First-principles data

Hf₂LaO₇Sc (space group C2/c, no. 15) (33% unlike-species pairs, C2 ordering) was studied in SevenNet-0 (machine-learned potential), where its shear modulus (Hill average) equals 25.65 GPa, its Young's modulus (Hill average) equals 71.17 GPa, its highest zone-centre vibration of the computed cell equals 835.2 cm⁻¹, its energy relative to the C2 order with 100% unlike pairs equals 30.83 meV/atom, its Poisson's ratio (Hill average) equals 0.387 and its longitudinal speed of sound in a polycrystal equals 4.843 km/s.

Within WC, Ru2GeSi (space group P4/mmm) (remark: doubtful: it includes the strain energy of another functional's geometry) is found to have a formation energy of -0.4 eV per atom.

InGa3Te2Se2 (space group P3m1) (-0.8% biaxial strain in the (0001) plane) was studied in PBE+D3(BJ), where its lowest optical phonon at the zone centre (negative if imaginary) equals 18.14 cm⁻¹.

Within PBEsol, spinel cobalt(II,III) oxide is found to have a volume of 9 Å³ per atom. Measurements on Co3O4 (Fd-3m) find a volume of 9.43 Å³/atom (296 K, diffraction).

Within r2SCAN, CN₅V₇W (space group Amm2, no. 38) (+1.8% [100]/[010] shear strain) is found to have a mean distance to the nearest neighbour of 2.004 Å, a shortest distance from C to its first shell of neighbours of 1.878 Å and a longest distance from C to its first shell of neighbours of 2.075 Å.

AsGeNi (space group F4̄3m, no. 216) was studied in LDA, where its density of states within about 0.2 eV of the Fermi level equals 0.576 states/eV per atom and its mean Fermi velocity equals 6.248 10⁵ m/s.

D022-Ga₃Ti was studied in PET-OMAD-S (machine-learned potential) (remark: without LO-TO splitting), where its highest zone-center phonon equals 266 cm⁻¹.

alpha-Si3N4 (space group P31c) (+2.4% biaxial strain in the (0001) plane) was studied in LDA, where its energy relative to the unstrained cell equals 17.67 meV/atom and its mean in-plane stress, positive in tension equals 11.30 GPa.

Within PBE+D3(BJ), S₃SeSnV (space group P2₁/m, no. 11) is found to have a shortest distance from Sn to its first shell of neighbours of 2.541 Å and a longest distance from Sn to its first shell of neighbours of 2.715 Å.

Within r2SCAN, Ag₂AlCo (space group P4/mmm, no. 123) (at p = 6 GPa) is found to have a lowest optical phonon at the zone centre (negative if imaginary) of 98.76 cm⁻¹.

pyrite-type ruthenium disulfide (space group Pa3̄, no. 205) was studied in rev-vdW-DF2, where its hole mass (harmonic mean over directions) equals 0.957 m_e.

GaAl2P2As (space group P3m1) was studied in PBEsol, where its lattice constant a equals 3.913 Å, its lattice constant c equals 9.579 Å, its density equals 3.406 g/cm³ and its mean distance to the nearest neighbour equals 2.379 Å.

Within HSE06, Ge₃O₈Sn₅ (space group Cm, no. 8) is found to have a theoretical smallest direct gap of 2.770 eV.

Ag₂PdSn (space group Pm, no. 6) (-1.5% biaxial strain parallel to (100)) was studied in WC, where its density of states within about 0.2 eV of the Fermi level equals 0.346 states/eV per atom.

Within SevenNet-0 (machine-learned potential), C₄Hf₃V (space group Pm3̄m, no. 221) is found to have a formation energy of -0.7 eV per atom.

Within r2SCAN, Nb5N6 (space group P63/mcm) is found to have a density of states within about 0.4 eV of the Fermi level of 0.312 states/eV per atom.

CdHg₂STe₂ (space group P3m1, no. 156) was studied in r2SCAN, where its shear modulus (Hill average) equals 13.23 GPa, its Young's modulus (Hill average) equals 36.06 GPa, its elastic constant C11 equals 65.27 GPa, its elastic constant C12 equals 34.00 GPa, its elastic constant C13 equals 30.36 GPa and its elastic constant C33 equals 73.63 GPa.

Ge₂TaTi (space group Pmm2, no. 25) (at the lattice parameters of TiTaSi₂) was studied in r2SCAN, where its density of states within about 0.2 eV of the Fermi level equals 0.472 states/eV per atom and its mean Fermi velocity equals 5.793 10⁵ m/s.

Within PET-OMat-S+D3(BJ) (machine-learned potential), InSSbTe₂ (space group R3m, no. 160) is found to have a formation energy of -0.2 eV per atom.

Mo₃Te₃Tl (space group P6₃/m, no. 176) was studied in PW91, where its theoretical band gap equals 0.0 eV.

Within PBEsol, Ge₅Sn₃ (space group P4̄3m, no. 215) is found to have a density of 5.509 g/cm³, a mean distance to the nearest neighbour of 2.555 Å, a lattice constant a of 6.007 Å and a mean distance from the Sn site to its 4 nearest neighbours of 2.634 Å.

Within SevenNet-0 (machine-learned potential), TiO2(B) (space group C2/m) (+2.4% uniaxial strain along [010]) is found to have a volume of 12 Å³ per atom. In the lab, unstrained TiO2 (P42/mnm) shows a volume of 10.41 Å³/atom (diffraction).

MoTe₄W (space group P3̄m1, no. 164) was studied in rev-vdW-DF2, where its density equals 8.603 g/cm³, its mean distance to the nearest neighbour equals 2.734 Å, its lattice constant a equals 3.536 Å, its lattice constant c equals 28.18 Å and its mean distance from the W site to its 6 nearest neighbours equals 2.737 Å.

Within PBE, Al₂ScTa (space group Pmn2₁, no. 31) (+2% biaxial strain parallel to (001)) is found to have a density of states within about 0.2 eV of the Fermi level of 0.623 states/eV per atom.